{"compound": "In4Ga2As3Sb3", "space_group": "Cm, no. 8", "method": "PET-MAD-S 1.6 (machine-learned potential)", "formation energy per atom [eV atom⁻¹]": -0.27}
{"compound": "Sb2SeTe2", "space_group": "R3m, no. 160", "system": "sheet, number of layers: 1", "method": "HSE", "calculated E_g (direct) [eV]": 1.175, "measured": "bulk Sb2SeTe2 (alloy, R-3m): band gap 0.38 eV (4.2 K, infrared transmission)"}
{"compound": "cubic Y2O3", "space_group": "Ia-3", "method": "GGA-PBE", "calculated largest gap near E_F [eV]": 4.136, "calculated E_gap (HOMO-LUMO) [eV]": 4.136, "measured": "optical gap 5.61 eV (polycrystal, Tauc analysis of the UV absorption edge)"}
{"compound": "La4N3H3 (100)", "space_group": "P2/m, no. 10", "system": "slab thickness = 12.0 Å", "method": "GGA-PBE", "remark": "doubtful: it includes the strain energy of another functional's geometry", "E_surf [J m-2]": 0.67}
{"compound": "lanthanum gold silicide (LaAu2Si2)", "space_group": "I4/mmm, no. 139", "system": "indium dopant on a silicon site (In_Si), -1% biaxial strain in the (001) plane, 1/10 doping", "method": "r²SCAN", "average DOS within approximately ±0.4 eV of the Fermi level [states/eV per atom]": 0.254}
{"compound": "Al", "space_group": "Fm-3m", "method": "GGA-PBEsol", "average DOS within approximately ±0.4 eV of the Fermi level [states/eV per atom]": 0.405}
{"compound": "Au5CuSn6", "space_group": "C2/m", "system": "(100) surface, 6.6 Å film", "method": "r²SCAN", "remark": "doubtful: it includes the strain energy of another functional's geometry", "E_surf [J m-2]": 0.66}
{"compound": "hafnium zirconium tin selenide (HfZr3Sn4Se16)", "system": "sheet", "method": "PET-MAD-S 1.6 (machine-learned potential)", "E_mix (reference: HfSnSe4 and ZrSnSe4 sheets of the same type) [meV/atom]": -0.266}